Simulation summary

Q: What does HSE06@PBE give for GaIn₃O₆ in Pm?
A: The theoretical band gap is 2.41 eV.

Task: estimate the r2SCAN meta-GGA result for MgCdSe2 in I-42d.
Answer: theoretical band gap 2.16 eV

Measurements on bulk InN (zincblende, F-43m) find a band gap of 0.61 eV (direct).
Q: What does r2SCAN+D3(BJ) give for the (110) surface of InN in F-43m (5.3 Å film)?
A: The theoretical band gap is 0.80 eV.

Task: estimate the WC result for PdAuSn₈ in C222.
Answer: theoretical band gap 0.00 eV

As measured, bulk GaAs0.6P0.4 (alloy, F-43m) has a band gap of 1.91 eV (300 K).
Q: What does HSE06@PBE give for a Ga₅P₂As₃(0 1 0) slab in Cm (thickness t = 3.9 Å)?
A: The theoretical band gap is 2.32 eV.

Q: What does DFT (PBE) give for TiAlO₃ in R3c?
A: The theoretical band gap is 0.00 eV.

In the lab, bulk AgMg3 (phase not stated) shows a band gap of 0 eV (metallic, no gap).
Task: estimate the LDA (VWN) result for an AgMg₃(0001) slab in P6₃/mmc (thickness t = 4.9 Å).
Answer: theoretical band gap 0.00 eV

Task: estimate the PBE0@PBE result for a KNaTe(0 0 1) slab in Pnma (thickness t = 14.1 Å).
Answer: theoretical band gap 3.19 eV

Q: What does PBE0@PBE give for a sheet of BiSbSeTe₂ in C2/m (number of layers: 3)?
A: The theoretical band gap is 0.92 eV.

Task: estimate the rev-vdW-DF2 result for PbBrI in R3m.
Answer: theoretical band gap 2.35 eV

Q: What does RPBE give for CaPbHf₂O₆ in I4̄2m?
A: The theoretical band gap is 3.44 eV.

Q: What does DFT-LDA give for a sheet of Ge₂TeS?
A: The theoretical band gap is 0.92 eV.

Task: estimate the rev-vdW-DF2 result for the (10-10) surface of TiSe in P63/mmc (8.7 Å film).
Answer: theoretical band gap 0.00 eV

Q: What does DFT-LDA give for HfWO₄ in Pc?
A: The theoretical band gap is 0.00 eV.

Q: What does HSE03 give for the (010) surface of HfZrO4 in Pmmn (7.2 Å film)?
A: The theoretical band gap is 4.90 eV.

Task: estimate the HSE06@PBE result for a (100) film of GaAlO₃ (≈12-Å-thick layer with the outermost Al substituted by In, indices in the ordered crystal's lattice basis).
Answer: theoretical band gap 3.82 eV